DFT results

indium(III) arsenate (InAsO4) (space group Cmcm, orthorhombic) was studied in r2SCAN meta-GGA, where its density equals 5.36 g/cc, its energy relative to competing phases equals -80 meV atom⁻¹ and its atomization energy per atom equals 4.37 eV atom⁻¹.

Within r2SCAN meta-GGA, Cr2C (space group Pnnm) is found to have a density of 6.06 g/cc, an energy relative to competing phases of 13 meV atom⁻¹, an atomization energy per atom of 4.85 eV atom⁻¹ and a D(EF) of 0.30 per eV per atom.

PrNiB (space group P4/nmm, tetragonal) was studied in MS2, where its enthalpy of formation equals -0.28 eV atom⁻¹.

Experiment gives Li3TaO4 (alloy, Fm-3m) a smallest direct gap of 4.95 eV (diffuse reflectance). Within PBE0, Li3TaO4 (space group Pmn21) is found to have a theoretical direct gap Eg^dir of 7.96 eV, a density of 4.90 g/cc and an energy relative to competing phases of 32 meV atom⁻¹.

Within r2SCAN+rVV10, CaAl12Si4O27 (space group P-3) is found to have a density of 3.89 g/cc, an energy relative to competing phases of 24 meV atom⁻¹ and an atomization energy per atom of 6.55 eV atom⁻¹.

MgZnBe2Te4 (space group I-4, tetragonal) was studied in r2SCAN+rVV10, where its density equals 4.88 g/cc, its energy relative to competing phases equals 31 meV atom⁻¹ and its atomization energy per atom equals 3.25 eV atom⁻¹.

Within HSE06 hybrid DFT, GeNb2Mo2S8 (space group Cmce, orthorhombic) is found to have a theoretical direct gap Eg^dir of 1.46 eV and a theoretical Eg (with SOC) of 1.12 eV.

Ag_i in scheelite-type hafnium orthosilicate was studied in r2SCAN, against HSE06's band edges, where its donor ionization energy ΔED from the conduction band edge equals 1.47 eV, its acceptor ionization energy equals 5.26 eV and its distance of the deepest charge transition level from the closer band edge equals 2.54 eV.

A (110)-oriented surface of K2MgAu9 (space group Pmmm, orthorhombic) was studied in RPBE (remark: on the KAu side of (110), next to Au and K, at a higher saddle than the lowest, with the bond at 1.45 Å), where its RPBE transition-state energy for O2 dissociation equals -0.63 eV.

TiSi5O12 (space group P2, monoclinic) was studied in HSE06 hybrid DFT, where its theoretical band gap equals 6.37 eV.

Within r2SCAN meta-GGA, the (110) surface of Pt4Ga3Ge5 (space group P-43m) is found to have an E_surf of 1.05 J m⁻².

Within DFT (PBEsol), a (001)-oriented surface of NbZnAlGe (space group I-4m2, tetragonal) is found to have an E_surf of 1.46 J m⁻².

Gd2YMg2Si3O11N (space group I-4, tetragonal) was studied in r2SCAN meta-GGA, where its Young's modulus E equals 236 GPa.

BeAl2Si34C36 (space group Cm, monoclinic) was studied in r2SCAN meta-GGA, where its enthalpy of formation equals -0.27 eV atom⁻¹.

Within r2SCAN meta-GGA, a (110)-oriented surface of Ta6Ni16Ga4Ge3 (space group I4/mmm, tetragonal) (ISPIN = 1) is found to have an E_surf of 2.32 J m⁻².

ZnBeO2 (space group I-42d) was studied in r2SCAN meta-GGA, where its energy separation to the next conduction band at the CBM equals 2.97 eV, its closest approach in energy of the top valence band to the next lower band around the VBM equals 0.13 eV, its smallest principal effective mass of holes equals 1.54 m0, its effective hole mass mh* along the direction of largest mass equals 2.26 m0, its abs(Ev↑ − Ev↓) equals 0.00 eV and its separation ΔE between the top valence band and the next lower band at the hole band edge equals 0.20 eV.